{"formula": "BaAlSi", "sg": "P-6m2", "xc": "optB88-vdW", "volume [Å³/atom]": 28}
{"formula": "antiperovskite Ni3InN", "xc": "PBEsol", "volume [Å³/atom]": 11}
{"formula": "α-LaC2", "xc": "PBEsol", "volume [Å³/atom]": 16, "measured": "volume 16.95 Å³/atom (diffraction)"}
{"formula": "trigonal Nb2TaC3", "sg": "P-3m1", "xc": "optB86b-vdW", "volume [Å³/atom]": 11}
{"formula": "rhombohedral CsBiSe2", "sg": "R-3m", "xc": "vdW-DF-C09", "volume [Å³/atom]": 33}
{"formula": "CaF2", "sg": "Fm-3m", "case": "-1% biaxial strain in the (111) plane", "xc": "PBE+D3", "volume [Å³/atom]": 14, "measured": "unstrained CaF2 (Fm-3m): volume 13.59 Å³/atom (diffraction)"}
{"formula": "graphite (C)", "sg": "P63/mmc", "xc": "r2SCAN+rVV10", "volume [Å³/atom]": 9, "measured": "volume 8.82 Å³/atom (diffraction)"}
{"formula": "tetragonal PbTiO3", "sg": "P4mm", "case": "at 12 GPa", "xc": "r²SCAN", "volume [Å³/atom]": 12, "measured": "PbTiO3 (P4mm) at ambient pressure: volume 12.66 Å³/atom (90 K, diffraction)"}
{"formula": "rock salt MgS", "xc": "revTPSS", "volume [Å³/atom]": 18, "measured": "volume 17.61 Å³/atom (diffraction)"}
{"formula": "B2 IrAl", "case": "at 4 GPa", "xc": "PBEsol", "volume [Å³/atom]": 13}
{"formula": "wurtzite BP", "sg": "P63mc", "xc": "PET-OMAD-S (machine-learned potential)", "volume [Å³/atom]": 12, "measured": "BP (F-43m): volume 11.77 Å³/atom (diffraction)"}
{"formula": "trigonal ordered Mg0.5Zn0.5O", "sg": "P3m1", "case": "-1.5% biaxial strain in the (0001) plane", "xc": "rigid-ion Morse (force field)", "volume [Å³/atom]": 12}
{"formula": "V", "sg": "Im-3m", "case": "at 3 GPa", "xc": "LDA", "volume [Å³/atom]": 12, "measured": "V (Im-3m) at ambient pressure: volume 13.72 Å³/atom (diffraction)"}
{"formula": "rhombohedral ordered Ga0.5Al0.5N", "sg": "R3m", "case": "-0.8% biaxial strain in the (0001) plane", "xc": "PBEsol", "volume [Å³/atom]": 11}
{"formula": "tetragonal CaC2", "sg": "I4/mmm", "xc": "PET-MAD-S 1.6 (machine-learned potential)", "volume [Å³/atom]": 16, "measured": "CaC2 (P-1): volume 16.32 Å³/atom (diffraction)"}
{"formula": "cubic perovskite CsCaBr3", "sg": "Pm-3m", "xc": "PBE+D3(BJ)", "volume [Å³/atom]": 37}
{"formula": "tetragonal ordered W0.875Mo0.125", "sg": "P-4m2", "xc": "r²SCAN", "volume [Å³/atom]": 16}
{"formula": "CdZn2O3", "sg": "I4/mmm", "xc": "PBEsol", "volume [Å³/atom]": 11}
{"formula": "ScIn2GaN4", "sg": "R-3m", "xc": "PBEsol", "volume [Å³/atom]": 11}
{"formula": "delafossite CuAlO2", "sg": "R-3m", "xc": "PBE", "volume [Å³/atom]": 10, "measured": "volume 10.04 Å³/atom (diffraction)"}
{"formula": "rhombohedral KYS2", "sg": "R-3m", "case": "-1.5% biaxial strain in the (0001) plane", "xc": "PW91", "volume [Å³/atom]": 26, "measured": "unstrained KYS2 (R-3m): volume 25.54 Å³/atom (293 K, diffraction)"}
{"formula": "hexagonal LiO", "sg": "P63/mmc", "xc": "AM05", "volume [Å³/atom]": 8, "measured": "volume 8.37 Å³/atom (diffraction)"}
{"formula": "gamma-VH2", "xc": "PET-OMat-S (machine-learned potential)", "volume [Å³/atom]": 6, "measured": "volume 6.49 Å³/atom (diffraction)"}
{"formula": "rock-salt TaC", "sg": "Fm-3m", "case": "+1% biaxial strain in the (001) plane", "xc": "SevenNet-l3i5 (machine-learned potential)", "volume [Å³/atom]": 11, "measured": "unstrained TaC (Fm-3m): volume 11.04 Å³/atom (diffraction)"}
{"formula": "shandite Ni3Sn2S2", "xc": "r²SCAN", "volume [Å³/atom]": 16, "measured": "volume 16.19 Å³/atom (diffraction)"}
{"formula": "hexagonal LiNbO2", "sg": "P63/mmc", "xc": "PET-OMAD-S (machine-learned potential)", "volume [Å³/atom]": 9, "measured": "volume 9.66 Å³/atom (diffraction)"}
{"formula": "GaInN2", "sg": "P-4m2", "xc": "PBEsol", "volume [Å³/atom]": 13}
{"formula": "antifluorite Na2Se", "sg": "Fm-3m", "case": "+1% biaxial strain in the (110) plane", "xc": "LDA", "volume [Å³/atom]": 25, "measured": "unstrained Na2Se (Fm-3m): volume 26.31 Å³/atom (diffraction)"}
{"formula": "rhombohedral NaTiS2", "sg": "R-3m", "xc": "SevenNet-l3i5 (machine-learned potential)", "volume [Å³/atom]": 18, "measured": "volume 17.87 Å³/atom (diffraction)"}
{"formula": "trigonal TiNbC", "sg": "P3m1", "xc": "r²SCAN", "volume [Å³/atom]": 14}
{"formula": "rock salt KBr", "xc": "PBEsol", "volume [Å³/atom]": 35, "measured": "volume 35.69 Å³/atom (diffraction)"}
{"formula": "rock salt LaS", "case": "+2% biaxial strain in the (001) plane", "xc": "PET-OMAD-S (machine-learned potential)", "volume [Å³/atom]": 25, "measured": "unstrained LaS (Fm-3m): volume 24.24 Å³/atom (diffraction)"}